DFT results

Within DFT-PBE, Ca2Hf5O12 (P1) is found to have a density of 8.01 g/cm³, an energy above competing phases of 18 meV/atom and a cohesive energy of 7.24 eV/atom. Rb2NaBiF6 (Fm-3m) was studied in hybrid DFT (HSE06), where its calculated least direct gap equals 6.52 eV. Within r²SCAN+rVV10, KCuRu<sub>2</sub>O<sub>6</sub> (potassium copper ruthenium oxide) (C2/m) is found to have a volume of 14.4 Å³ per atom. Within DFT (r2SCAN), LaMgIrIn3 (Cmcm) is found to have a volume of 23.8 Å³ per atom. Within r²SCAN+U, Mn3(BO3)2 (Pnnm) is found to have a volume of 10.5 Å³ per atom. In the lab, it shows a volume of 10.35 Å³/atom (diffraction). Ga2P3H3 (Cc) was studied in DFT (r2SCAN), where its density equals 2.95 g/cm³, its energy above competing phases equals 71 meV/atom and its cohesive energy equals 3.06 eV/atom. Within r²SCAN+rVV10, HoScO2Cl2 (P21/m) is found to have a density of 4.52 g/cm³. the Co-Ni-Be compound CoNi<sub>2</sub>Be<sub>5</sub> (P4/mmm) was studied in DFT-PBE, where its net moment equals 0.00 μB per atom. Within hybrid DFT (HSE06), SnMgAsP (I2<sub>1</sub>2<sub>1</sub>2<sub>1</sub>) is found to have a calculated band gap of 1.66 eV. MnIrP (manganese iridium phosphide) (P4/nmm) was studied in r²SCAN+rVV10, where its energy of formation equals -0.46 eV per atom. Within r²SCAN+rVV10, rubidium cadmium bromide (RbCdBr<sub>3</sub>) (Pnma) is found to have a net moment of 0.00 μB per atom. Within DFT-PBE, SrHfF6 (Cmme) is found to have a calculated least direct gap of 7.26 eV. Within DFT (r2SCAN), the Pd-Cu-Au compound PdCuAu<sub>2</sub> (P4/nmm) is found to have an energy of formation of -0.05 eV per atom. Within hybrid DFT (HSE06), Ag2SnTe3 (Cc) is found to have an energy of formation of -0.22 eV per atom. Within rev-vdW-DF2, N<sub>2</sub>S<sub>3</sub>O<sub>5</sub> (Cm) is found to have a net moment of 0.00 μB per atom. Within r²SCANh, Y<sub>2</sub>PH<sub>3</sub> (P-3m1) is found to have a net moment of 0.00 μB per atom.